tetragonal intermetallic Ca2AgAu3Ga4 (space group P-4m2, #115) | r2SCAN | average volume per atom 20.2 Å3/atom
Ti4AlGeC2 (space group P-6m2) | r2SCAN | average volume per atom 13.6 Å3/atom
trigonal barium calcium zinc silicide (BaCaZn2Si2) (space group P-3m1, #164) | r2SCAN | average volume per atom 23.8 Å3/atom
orthorhombic intermetallic La4CoNi3 (space group Pmm2, #25) | r2SCAN | average volume per atom 22.7 Å3/atom
tetragonal potassium strontium tin telluride (K2SrSnTe4) (space group I-42m, #121) | r2SCAN+rVV10 | average volume per atom 35.8 Å3/atom
tetragonal thallium vanadium fluoride (Tl2VF4) (space group I4/mmm, #139) | r2SCAN+U | average volume per atom 17.1 Å3/atom
La6Bi3Sb2Te (space group C2/m) | r2SCAN+rVV10 | average volume per atom 35.4 Å3/atom
tetragonal lanthanum gallium oxide (LaGaO3) (space group I4/mcm, #140) | r2SCAN | average volume per atom 11.8 Å3/atom [measured: LaGaO3 (Pnma): volume 11.74 Å³/atom (diffraction)]
tetragonal B2CPd2Sr (space group I4/mmm, #139) | r2SCAN | average volume per atom 13.4 Å3/atom
orthorhombic intermetallic LaYNiCu (space group Amm2, #38) | r2SCAN | average volume per atom 22.3 Å3/atom
cubic cerium plutonium oxide (CePu2O4) (space group Fd-3m, #227) | r2SCAN+U | average volume per atom 17.8 Å3/atom
monoclinic intermetallic Sr6CuAg2 (space group C2/m, #12) | r2SCAN | average volume per atom 39.5 Å3/atom
cubic potassium lead iodide (K6PbI8) (space group Fm-3m, #225) | r2SCAN+rVV10 | average volume per atom 45.1 Å3/atom
cubic copper cobalt oxide (Cu2CoO4) (space group Fd-3m, #227) | r2SCAN+U | average volume per atom 10.0 Å3/atom
tetragonal scandium arsenide (Sc3As) (space group I-4, #82) | r2SCAN | average volume per atom 21.3 Å3/atom
trigonal rubidium scandium oxide (Rb2Sc4O7) (space group P-31m, #162) | r2SCAN | average volume per atom 14.6 Å3/atom
monoclinic rubidium scandium tin sulfide (Rb2Sc2SnS6) (space group C2/m, #12) | r2SCAN+rVV10 | average volume per atom 25.9 Å3/atom
monoclinic BrCl2Cu2Tl (space group P21/m, #11) | r2SCAN+rVV10 | average volume per atom 23.1 Å3/atom
rhombohedral intermetallic Sc4RhIr2 (space group R-3m, #166) | r2SCAN | average volume per atom 18.6 Å3/atom
tetragonal intermetallic V5Cr4Ir (space group P4/mmm, #123) | r2SCAN | average volume per atom 12.8 Å3/atom
Ba4Ta2O9 (space group C2/c) | r2SCAN | average volume per atom 16.6 Å3/atom [measured: Ba4Ta2O9 (P63/m): volume 17.83 Å³/atom (diffraction)]
GaRh5S8 (space group F-43m) | r2SCAN | average volume per atom 17.4 Å3/atom
tetragonal intermetallic MgMo2Rh3 (space group P4/mmm, #123) | r2SCAN | average volume per atom 14.6 Å3/atom
monoclinic C12H10CoN2O6 (space group C2/c, #15) | r2SCAN+rVV10 | average volume per atom 8.9 Å3/atom
cubic manganese gallium selenide (Mn4GaSe8) (space group F-43m, #216) | r2SCAN | average volume per atom 22.1 Å3/atom
monoclinic lithium plutonium iodide (LiPuI4) (space group P2/m, #10) | r2SCAN+rVV10 | average volume per atom 38.0 Å3/atom
monoclinic bismuth cobalt fluoride (BiCo2F9) (space group C2, #5) | r2SCAN+U | average volume per atom 13.7 Å3/atom
monoclinic intermetallic Pd6AgAu5 (space group P2/m, #10) | r2SCAN | average volume per atom 16.1 Å3/atom
monoclinic indium gallium iodide (In5GaI6) (space group C2/m, #12) | r2SCAN+rVV10 | average volume per atom 39.6 Å3/atom
tetragonal scandium titanium platinum nitride (Sc2TiPtN) (space group P4/mmm, #123) | r2SCAN | average volume per atom 15.5 Å3/atom
orthorhombic ZnF2·4H2O (space group Pca21, #29) | r2SCAN+rVV10 | average volume per atom 8.0 Å3/atom [measured: volume 8.39 Å³/atom (diffraction)]
triclinic C16H12N2S3 (space group P-1, #2) | r2SCAN+rVV10 | average volume per atom 10.8 Å3/atom